DFT results

At the PBEsol level, Al6Sb5As (space group Pm) (+1.5% [100] uniaxial strain) shows a cell volume per atom of 28 Å3/atom.

According to PBE, colquiriite-type LiCaVF6 has a cell volume per atom of 13 Å3/atom.

At the MACE-MPA-0 (machine-learned potential) level, InNa3Se2 (space group Pmmm) shows a cell volume per atom of 33 Å3/atom.

At the SevenNet-l3i5+D3(BJ) (machine-learned potential) level, GaAl6N7 (space group R3m) (biaxially strained by -1% in the (0001) plane) shows a cell volume per atom of 10 Å3/atom.

According to PBEsol, vanadium diboride (VB2) (space group P63/mmc) has a cell volume per atom of 8 Å3/atom. When VB2 (P6/mmm) is measured, the volume is 7.82 Å³/atom (diffraction).

According to MACE-MPA-0 (machine-learned potential), Hf4TaC5 (space group I4/mmm) has a cell volume per atom of 12 Å3/atom.

According to PET-OMat-S (machine-learned potential), ordered Ba1.5Sr0.5Bi (space group Immm) (biaxially strained by +0.75% in the (010) plane) has a cell volume per atom of 46 Å3/atom.

According to PET-OMat-S (machine-learned potential), ordered Zr0.25Ti0.75O2 (space group P-4m2) (+1.5% [110] uniaxial strain) has a cell volume per atom of 12 Å3/atom.

At the SevenNet-l3i5 (machine-learned potential) level, Cu2NiSn (space group Fm-3m) shows a cell volume per atom of 14 Å3/atom. Experiment gives it a volume of 13.26 Å³/atom (diffraction).

At the GFN1-xTB (tight binding) level, CuAu-ordered Ga2PAs (space group P-4m2) shows a cell volume per atom of 23 Å3/atom.

At the r2SCAN level, ordered Mo0.5W0.5N (space group P-6m2) (ordered P-6m2 structure with 6% unlike-atom pairs) shows a cell volume per atom of 10 Å3/atom.

According to PBE, ordered PbSe0.2Te0.8 (space group C2/m) has a cell volume per atom of 34 Å3/atom.